First-principles data

formula & symmetry & case & theory & remark & average volume per atom [Å³ per atom] & experiment \\
\hline
InBN2 & P-6m2 & - & PET-OMAD-S (machine-learned potential) & - & 11 & - \\
vanadia & I4/mmm & at a pressure of 10 GPa & PET-OMat-S (machine-learned potential) & - & 15 & V2O5 (Pmmn) at ambient pressure: volume = 12.80 Å³/atom (292 K, diffraction) \\
Pd$_{6}$GeSi$_{2}$ & P-62m & [11-20] axis strained uniaxially by +0.5% & LAK & - & 15 & - \\
GaAlNAs & Pmm2 & - & DFT (PBE) & - & 17 & - \\
MoTeSe & P3m1 & - & optB88-vdW & - & 24 & - \\
HfW3Mo2N6 & P-3m1 & +2% biaxial strain in the (0001) plane & DFT (PBEsol) & - & 10 & - \\
hexagonal gadolinium(III) oxide & - & [1-100] axis strained uniaxially by -3% & r2SCAN meta-GGA & - & 14 & unstrained Gd2O3 (Ia-3): volume = 15.70 Å³/atom (diffraction) \\
TiSiC$_{2}$ & P3m1 & - & DFT-LDA & - & 11 & - \\
Mg$_{3}$Zn$_{2}$CdO$_{6}$ & Pm & [010] axis strained uniaxially by -1.6% & DFT (PBEsol) & - & 12 & - \\
Cs$_{6}$AuCuO$_{2}$ & P-6m2 & - & MACE-MPA-0 (machine-learned potential) & - & 39 & - \\
SnPb$_{2}$S$_{3}$ & Immm & (001) in-plane biaxial strain of +4.5% & WC & - & 26 & - \\
PbSi3C2Ge2 & Cmm2 & - & GFN1-xTB (tight binding) & - & 17 & - \\
zinc-blende Si$_{0.5}$Ge$_{0.5}$ & F-43m & - & rev-vdW-DF2 & - & 22 & - \\
carborundum & P-6m2 & - & PET-OMAD-S (machine-learned potential) & - & 11 & SiC (27-layer polytype, R3m): volume = 10.34 Å³/atom (diffraction) \\
cubic SrTiO3 & Pm-3m & - & DFT (PBEsol) & - & 12 & volume = 11.91 Å³/atom (diffraction) \\
Cd$_{2}$MgBr$_{6}$ & P-3m1 & - & WC & - & 28 & - \\
sodium metaantimonite & P4mm & (110) in-plane biaxial strain of +1% & DFT (PBEsol) & doubtful & 15 & - \\
BaAl$_{2}$ & Fd-3m & - & WC & - & 25 & - \\
ScCu$_{2}$GaO$_{4}$ & P-3m1 & - & DFT-LDA & - & 11 & - \\
ordered YSc$_{0.5}$Ga$_{0.5}$N$_{2}$ & P4mm & - & DFT-LDA & - & 12 & - \\
B3InP4 & P-4m2 & - & DFT (PBEsol) & - & 14 & - \\
CuAl3 & Pm-3m & - & DFT (PBE) & - & 15 & - \\
LaNi$_{2}$P$_{2}$ & I4/mmm & [110] axis strained uniaxially by +1% & PET-MAD-S 1.6 (machine-learned potential) & doubtful: it relaxed to a cell whose proportions differ from the given one's by over 8% & 16 & unstrained LaNi2P2 (I4/mmm): volume = 15.47 Å³/atom (diffraction) \\
ZrNbTi$_{2}$O$_{8}$ & C222 & (010) in-plane biaxial strain of +0.8% & DFT (PBE) & - & 13 & - \\